| Compound | Space group | System | Theory | Result | measured |
|---|---|---|---|---|---|
| BaZrAs₂ | P6₃/mmc, hexagonal | - | r²SCAN | mean atomic volume 26.8 Å³ per atom | - |
| MgVO₃ | Cmcm, orthorhombic | -1% uniaxial strain parallel to [001] | PBEsol | lowest optical phonon frequency at Γ (imaginary shown as negative) 89.92 cm⁻¹ | - |
| Zr₂InS₄ | P2/m, monoclinic | - | SG4 | electronic density of states near the Fermi level (within about 0.2 eV) 0.318 states/eV per atom | - |
| NbRuAl₂ | P4/mmm, tetragonal | - | MS0 | mean atomic volume 14.9 Å³ per atom | - |
| MgZn₄S₄Se | R3m, rhombohedral | +2% (0001) biaxial strain | PBEsol | mean atomic volume 21.0 Å³ per atom | - |
| Ca₂PtSe | P4/mmm, tetragonal | - | r²SCAN | mean atomic volume 25.5 Å³ per atom | - |
| CdMg4SSe4 | I-4m2 | - | r²SCAN | lowest optical phonon frequency at Γ (imaginary shown as negative) 43.70 cm⁻¹ | - |
| YAP (YAlO₃) | - | +1.2% uniaxial strain parallel to [100] | PBEsol | mean atomic volume 10.2 Å³ per atom | unstrained YAlO3 (P63/mmc): volume 12.34 Å³/atom (diffraction) |
| ZnHgGe₂O₆ | R3, rhombohedral | - | mBJ | computed lowest direct band-gap energy E_dir 2.340 eV | - |
| Y₂InN | R3̄m, rhombohedral | - | LAK | computed band gap 0.00 eV | - |
| RbHS | P2₁/m, monoclinic | -1.5% (010) biaxial strain | PBEsol | computed lowest direct band-gap energy E_dir 3.083 eV | - |
| Hf₂Nb₂VN₅ | P3m1, trigonal | - | r²SCAN | room-temperature resistivity 45.7 μΩ cm | - |